Calculations on LiNbO3-type zinc metastannate [R3c] with GGA-PBEsol yield a cell length a of 5.273 Å, a cell length c of 13.99 Å, a density ρ of 6.862 g/cm^3, an average nearest-neighbour interatomic distance of 2.008 Å and a mean separation ⟨d⟩ between tin and its 6 closest neighbors of 2.076 Å. Experiment gives it a = 5.262, c = 14.003 Å (powder).
Calculations on La on the Sr site (LaSr) in Ga5 Pd2 Sr1 [Immm] (on 1 of 4 sublattice sites) with r²SCAN yield a cell length a of 4.125 Å, a b-axis length of 7.198 Å, a cell length c of 10.06 Å, a ⟨d_NN⟩ (dopant site, 12-fold coordination) of 3.352 Å and a volumetric strain based on volume per atom of -0.559 %.
Calculations on Pd substituting for Cu in chalcopyrite CuBSe2 [I-42d] (10% Pd) with r²SCAN yield a cell length a of 5.325 Å, a cell length c of 9.601 Å, a ⟨d_NN⟩ (dopant site, 4-fold coordination) of 2.461 Å and a volumetric strain based on volume per atom of 0.700 %.
With r²SCAN, we obtain for Pd on the Co site (PdCo) in Co1 Mo1 Ru5 W1 [Amm2] (on 1 of 4 sublattice sites) a cell length a of 4.301 Å, a b-axis length of 5.435 Å, a cell length c of 9.389 Å, a ⟨d_NN⟩ (dopant site, 12-fold coordination) of 2.717 Å and a volumetric strain based on volume per atom of 0.900 %.
Calculations on Cd on the Pd site (CdPd) (11-fold site) in palladium silicide [P31m] (on 1 of 18 sublattice sites) with r²SCAN yield a cell length a of 6.523 Å, a cell length c of 3.482 Å, a ⟨d_NN⟩ (dopant site, 11-fold coordination) of 2.837 Å and a volumetric strain based on volume per atom of 1.386 %.
Calculations on Ga1 O6 Sc1 Zn3 [R3m] with r²SCAN yield a cell length a of 3.256 Å and a cell length c of 41.27 Å.
With r2SCAN+D3(BJ), we obtain for Br on the Te site (BrTe) in ordered MoSe1.5Te0.5 [P-6m2] (on 1 of 6 sublattice sites) a cell length a of 3.344 Å, a cell length c of 26.51 Å, a ⟨d_NN⟩ (dopant site, 3-fold coordination) of 2.603 Å and a volumetric strain based on volume per atom of -0.964 %.
Calculations on molybdenum ditelluride [P63mc] with r2SCAN+rVV10 yield a cell length a of 3.546 Å, a cell length c of 28.74 Å, a density ρ of 7.454 g/cm^3, an average nearest-neighbour interatomic distance of 2.720 Å and an average interlayer spacing of 7.185 Å. As measured, MoTe2 (hexagonal, P63/mmc) has a density of 7.7 g/cm³ (298 K).
Calculations on vanadium on the Cd site in Cd2 Hg1 Te3 [C2] (x_V = 12.5%) with GGA-PBEsol yield a cell length a of 7.711 Å, a b-axis length of 4.414 Å, a cell length c of 10.42 Å, a ⟨d_NN⟩ (dopant site, 4-fold coordination) of 2.793 Å and a volumetric strain based on volume per atom of -2.643 %.
With r²SCAN, we obtain for silver(II) oxide [C2/c] a cell length a of 13.46 Å, a b-axis length of 3.441 Å, a cell length c of 5.616 Å, a density ρ of 6.935 g/cm^3, an average nearest-neighbour interatomic distance of 2.028 Å and a mean separation ⟨d⟩ between silver and its 2 closest neighbors of 2.033 Å. Experiment gives AgO (P21/c) a density of 7.483 g/cm³ (298 K).
With GGA-PBEsol, we obtain for Sc substituting for Lu in fergusonite LuNbO4 [C2/c] (1 in 4) a cell length a of 6.902 Å, a b-axis length of 10.71 Å, a cell length c of 5.004 Å, a ⟨d_NN⟩ (dopant site, 8-fold coordination) of 2.243 Å and a volumetric strain based on volume per atom of -1.913 %.
With r²SCAN, we obtain for Co on the Pd site (CoPd) in Cu1 Hf1 Pd1 [P4/nmm] (on 1 of 8 sublattice sites) a cell length a of 3.371 Å, a cell length c of 8.339 Å, a ⟨d_NN⟩ (dopant site, 10-fold coordination) of 2.766 Å and a volumetric strain based on volume per atom of -1.185 %.
Calculations on C1 Fe1 La2 Zn1 [P4/mmm] with r²SCAN yield a cell length a of 5.342 Å and a cell length c of 3.662 Å.
Calculations on Pt on the Ni site (PtNi) (site 1 of 5) in Ga1 Mo1 Ni14 [P4/mmm] (on 1 of 28 sublattice sites) with r²SCAN yield a cell length a of 5.011 Å, a cell length c of 7.070 Å, a ⟨d_NN⟩ (dopant site, 12-fold coordination) of 2.535 Å and a volumetric strain based on volume per atom of 1.565 %.
With HSE, we obtain for Ir on the Ti site (IrTi) in LiNbO3-type magnesium titanate [R3c] (x_Ir = 25%) a cell length a of 5.071 Å, a cell length c of 13.68 Å, a ⟨d_NN⟩ (dopant site, 3-fold coordination) of 1.969 Å and a volumetric strain based on volume per atom of 0.287 %.
Calculations on Al on the Zn site (AlZn) in Ca1 Mg1 Y1 Zn1 [F-43m] (on 1 of 8 sublattice sites) with r²SCAN yield a cell length a of 7.459 Å, a ⟨d_NN⟩ (dopant site, 8-fold coordination) of 3.263 Å and a volumetric strain based on volume per atom of 0.124 %.
Calculations on In on the Sc site (InSc) (5-fold site) in Sc2 Te1 [I4/mmm] (on 1 of 20 sublattice sites) with r²SCAN yield a cell length a of 4.174 Å, a cell length c of 15.93 Å, a ⟨d_NN⟩ (dopant site, 5-fold coordination) of 3.163 Å and a volumetric strain based on volume per atom of 2.173 %.
With r²SCAN, we obtain for Co on the Sn site (CoSn) in rock-salt tin selenide (on 1 of 16 sublattice sites) (remark: doubtful: the cells may differ in a second way, such as a distortion that only some of them made, so their differences needn't come from the stated change) a cell length a of 6.034 Å, a ⟨d_NN⟩ (dopant site, 6-fold coordination) of 3.017 Å and a volumetric strain based on volume per atom of 0.398 %.
With r²SCAN, we obtain for Al on the Ga site (AlGa) in Ga1 N2 Zr3 [P63/mmc] (on 1 of 6 sublattice sites) a cell length a of 3.236 Å, a cell length c of 19.50 Å, a ⟨d_NN⟩ (dopant site, 12-fold coordination) of 3.084 Å and a volumetric strain based on volume per atom of 0.199 %.
With r²SCAN, we obtain for Ga on the Sn site (GaSn) (site 3 of 3) in Au1 Cu1 Sn2 [P-1] (on 1 of 12 sublattice sites) a cell length a of 4.259 Å, a b-axis length of 5.257 Å, a cell length c of 11.15 Å, a ⟨d_NN⟩ (dopant site, 6-fold coordination) of 2.697 Å and a volumetric strain based on volume per atom of -1.563 %.
Calculations on H6 K2 Mn1 [Fm-3m] with HSE yield a cell length a of 8.198 Å, a density ρ of 1.678 g/cm^3, an average nearest-neighbour interatomic distance of 1.928 Å and a smallest interatomic separation of 1.642 Å.
Calculations on Cu4 Mn1 Se4 [I-42m] with r²SCAN yield a cell length a of 5.571 Å, a cell length c of 11.26 Å, a density ρ of 5.940 g/cm^3, an average nearest-neighbour interatomic distance of 2.417 Å and a mean separation ⟨d⟩ between selenium and its 5 closest neighbors of 2.431 Å.
Calculations on S on the As site (SAs) in As2 In5 N2 P1 [Cm] (on 1 of 6 sublattice sites) with r²SCAN yield a cell length a of 6.786 Å, a b-axis length of 20.15 Å, a cell length c of 3.947 Å, a ⟨d_NN⟩ (dopant site, 4-fold coordination) of 2.620 Å and a volumetric strain based on volume per atom of 0.054 %.
Calculations on Mg14 Ni1 Zr1 [P-6m2] with r²SCAN yield a cell length a of 6.273 Å and a cell length c of 9.959 Å.